Computed values

Crystal; Symmetry; Theory; Result; expt.
FeRa₃O₅; #97; DFT-r2SCAN; "ρ_calc 7.98 g/cm^3; decomposition energy ΔEd (compound minus competing phases) -8 meV atom⁻¹; crystal binding energy relative to isolated atoms 4.98 eV per atom"; -
Ta₂EuNaO₆; #225; DFT-r2SCAN; ΔHf -3.0 eV per atom; -
HgK₂Br₄; #11; r2SCAN+rVV10; net spin moment 0.0 Bohr magnetons per atom; -
cubic BN; -; DFT-PBE; "elastic shear modulus 380.8 GPa; modulus of elasticity in tension 852 GPa"; shear modulus 405 GPa (cubic, polycrystal, 298 K), Young's modulus 847 GPa (cubic)
PtRb₂Cl₅; #123; HSEsol; cell volume per atom 30 Å3/atom; -
IrNdSb; #186; DFT-r2SCAN; cell volume per atom 23 Å3/atom; -
Ba3Lu2Au2O5; I4/mmm; HSE06+D3; ΔHf -2.6 eV per atom; -
ZrSrSe₃; #148; r2SCAN+rVV10; cell volume per atom 29 Å3/atom; -
Sn₃Sr; #166; DFT-r2SCAN; calculated band gap 0.0 eV; -
VTiCl₆; #148; DFT-PBE; "largest site-resolved magnetic moment 2.06 μ_B; magnetic polarization J 0.19 T; abs((N_↑ − N_↓)/(N_↑ + N_↓)) at EF 100 %; energy of the lowest non-ferromagnetic order relative to the ferromagnetic state 38 meV per magnetic atom"; -
SnHgSr; #186; DFT-PBE; cell volume per atom 30 Å3/atom; -
Mn₂Rb₃O₄; #5; r2SCAN+rVV10; "largest site-resolved magnetic moment 3.57 μ_B; magnetic polarization J 0.00 T; energy of the lowest non-ferromagnetic order relative to the ferromagnetic state -157 meV per magnetic atom"; -
hexagonal Laves phase Mn2Co3Ge; P63/mmc; r2SCAN with spin-orbit coupling in second variation; "r2SCAN magnetic anisotropy constant K -0.02 MJ/m³; r2SCAN MAE per magnetic atom -0.002 meV; orbital magnetic moment of the most magnetic atom (r2SCAN) 0.010 μ_B"; -
AuPbSiTe₃; #12; rev-vdW-DF2; cell volume per atom 33 Å3/atom; -
NaLiAl2Se4; I-4; a fit to the RPA's screening (on r2SCAN's bands); range-separation parameter μ 1.15 Å⁻¹; -
EuCo2P2; I4/mmm; DFT-r2SCAN; "largest site-resolved magnetic moment 6.74 μ_B; magnetic polarization J 1.22 T; abs((N_↑ − N_↓)/(N_↑ + N_↓)) at EF 37 %; energy of the lowest non-ferromagnetic order relative to the ferromagnetic state 3 meV per magnetic atom"; -
KPt4B4; I4/m; DFT-r2SCAN; net spin moment 0.0 Bohr magnetons per atom; -
VBr3; P63/mcm; r2SCAN+rVV10; "ρ_calc 4.33 g/cm^3; crystal binding energy relative to isolated atoms 3.48 eV per atom"; VBr3 (R-3): density 4.2 g/cm³ (293 K, pyknometry), cohesive energy 3.36 eV per atom (heats of formation)
Y₂CaO₄; #227; DFT-HSE06; "calculated smallest direct band-gap energy Eg,dir 5.93 eV; ρ_calc 4.25 g/cm^3; decomposition energy ΔEd (compound minus competing phases) 43 meV atom⁻¹"; -
defect chalcopyrite Al₂CdSe₄; #82; an optimally tuned hybrid with spin-orbit coupling; calculated band gap 3.7 eV; band gap 2.95 eV (single crystal, 295 K, transmittance and reflectance)
Na5Au12; I-4m2; DFT-r2SCAN; ΔHf -0.3 eV per atom; -
InKTe₂; #119; DFT-HSE06; calculated band gap 1.3 eV; -
OsLiO₂F₂; #113; DFT-r2SCAN; calculated smallest direct band-gap energy Eg,dir 0.43 eV; -
CrTiSi; #129; DFT-PBE; net spin moment 0.0 Bohr magnetons per atom; -